Calculated properties

Within DFT (PBE), Li2SiO3 (space group C2/m) is found to have a total magnetic moment per atom of 0.0 μB/atom.
Within DFT (PBE), YPtSi (space group P63/mmc) is found to have an average volume per atom of 20 Å³ per atom.
PaAl3 (space group I4/mmm) was studied in DFT (r2SCAN), where its ρ equals 6.48 g cm⁻³, its decomposition energy ΔEd (compound minus competing phases) equals 220 meV atom⁻¹, its E_coh equals 4.35 eV per atom and its electronic density of states at the Fermi level N(EF) equals 0.83 per eV per atom.
Within r2SCAN+U, Cs2NiO3 (space group Cmcm) is found to have an average volume per atom of 19 Å³ per atom.
In the lab, Ni2Si (P63/mmc) shows a volume of 10.22 Å³/atom (diffraction). Within DFT (r2SCAN), Ni2Si (space group P-62m) (no spin) is found to have an average volume per atom of 11 Å³ per atom.
Within DFT (r2SCAN), CrNbO2 (space group P-6m2) is found to have a total magnetic moment per atom of 0.0 μB/atom.
Experiment gives Sb2Te3 (R-3m) a volume of 31.24 Å³/atom (diffraction). Within r2SCAN+D4, tellurantimony (Sb2Te3) is found to have an average volume per atom of 33 Å³ per atom.
Within r2SCAN+rVV10, ZnPt3O6 (space group Cmmm) is found to have a ρ of 11.16 g cm⁻³, a decomposition energy ΔEd (compound minus competing phases) of -42 meV atom⁻¹ and an E_coh of 4.61 eV per atom.
Experiment gives HfSi (Pnma) a volume of 16.97 Å³/atom (diffraction). Within DFT (PBE), FeB-type HfSi (space group Pnma) is found to have an average volume per atom of 17 Å³ per atom.
CsMnFeTe3 (space group C2221) was studied in r2SCAN+rVV10, where its largest site-resolved magnetic moment equals 3.96 μ_B, its saturation magnetic polarisation Js equals 0.00 T and its energy advantage of parallel spin alignment over the best alternative arrangement equals -364.4 meV per magnetic atom.
NaB3O5 (space group Cc) (no spin) was studied in DFT (PBE), where its calculated Eg^dir equals 5.67 eV.
CaY2S4 (space group Imma) was studied in DFT (r2SCAN), where its total magnetic moment per atom equals 0.0 μB/atom.